SevenNet-l3i5+D3(BJ) (machine-learned potential) run on Ga2Al2NP3 (P3m1) finished: cell volume per atom = 18 Å3/atom
HSE run on MgHg2Se3 (Cm) finished: cell volume per atom = 28 Å3/atom
r²SCAN run on Os2WCr5S8 (P1, no. 1) finished: cell volume per atom = 14 Å3/atom
PET-MAD-S 1.6 (machine-learned potential) run on K2TeI4 (I4/mmm, no. 139) finished: cell volume per atom = 45 Å3/atom
r²SCAN run on Nb2WTiC4 (R3m) finished: cell volume per atom = 11 Å3/atom
PET-OMAD-S (machine-learned potential) run on Zn2Cu4Y (I4/mmm, no. 139) finished: cell volume per atom = 14 Å3/atom
GGA-PBEsol run on Fe5Ni3 (Cmmm, no. 65) finished: cell volume per atom = 11 Å3/atom
GGA-PBEsol run on SnGa6Cu3Ca3Si2 (C2, no. 5) finished: cell volume per atom = 18 Å3/atom
PET-OMat-S (machine-learned potential) run on Y2Ni6AlTl3 (C2/m) finished: cell volume per atom = 17 Å3/atom
DFT-LDA run on CoNb3 (Pm-3n, no. 223) finished: cell volume per atom = 16 Å3/atom
r²SCAN run on Au3RhCa4 (R-3m, no. 166) finished: cell volume per atom = 23 Å3/atom
r²SCAN run on Ag6Pd7 (R-3m, no. 166) finished: cell volume per atom = 17 Å3/atom
GGA-PBEsol run on PtCu3Ni4Co2 (C2, no. 5) finished: cell volume per atom = 11 Å3/atom
r²SCAN run on Cu3Ca3P2Sb (P-62m, no. 189) finished: cell volume per atom = 19 Å3/atom
r²SCAN run on potassium manganese trichloride (KMnCl3) (P4/mbm, no. 127) (remark: not the ground state) finished: cell volume per atom = 25 Å3/atom
PET-MAD-S 1.6 (machine-learned potential) run on SrAgTeF (P4/nmm) finished: cell volume per atom = 23 Å3/atom
GGA-PBEsol run on Np3YSb4 (Pm-3m, no. 221) finished: cell volume per atom = 29 Å3/atom
r²SCAN run on AuNbZr2 (P4/mmm, no. 123) finished: cell volume per atom = 20 Å3/atom
SCAN run on PbZr2Ba3O9 (P-3m1, no. 164) finished: cell volume per atom = 15 Å3/atom
PET-MAD-S 1.6 (machine-learned potential) run on La2RuSi (R3m) finished: cell volume per atom = 30 Å3/atom
MACE-MPA-0+D3(BJ) (machine-learned potential) run on mercuric sulfide (HgS) (Cm, no. 8) finished: cell volume per atom = 26 Å3/atom; vs observed: HgS (F-43m): volume 25.05 Å³/atom (diffraction)
GGA-PBEsol run on Pt2Pd3Cu (P4/mmm) finished: cell volume per atom = 14 Å3/atom
PET-OMAD-S (machine-learned potential) run on Al2InN3 (Cm, no. 8) finished: cell volume per atom = 12 Å3/atom
GGA-PBEsol run on InAu5Y4 (P4/mmm, no. 123) finished: cell volume per atom = 22 Å3/atom
GGA-PBEsol run on CdZnSi2As4 (I-4, no. 82) finished: cell volume per atom = 23 Å3/atom
PET-OMat-S (machine-learned potential) run on BiSc6Se3 (P2_1/m, no. 11) finished: cell volume per atom = 23 Å3/atom
SevenNet-0 (machine-learned potential) run on CuAg8 (C2/m, no. 12) finished: cell volume per atom = 17 Å3/atom
GGA-PBEsol run on Mo5W7 (C2/m, no. 12) finished: cell volume per atom = 16 Å3/atom
PET-OMat-S (machine-learned potential) run on RhIrW2 (P4/mmm, no. 123) finished: cell volume per atom = 15 Å3/atom
PET-OMat-S (machine-learned potential) run on Co3Al3Pt2Ir4 (I4/mmm, no. 139) finished: cell volume per atom = 14 Å3/atom
SevenNet-0 (machine-learned potential) run on W2Co3Cu3 (R32) finished: cell volume per atom = 13 Å3/atom
GGA-PBEsol run on strontium diphosphate (Sr2P2O7) (C2/m, no. 12) finished: cell volume per atom = 15 Å3/atom; vs observed: Sr2P2O7 (Pna21): volume 14.42 Å³/atom (diffraction)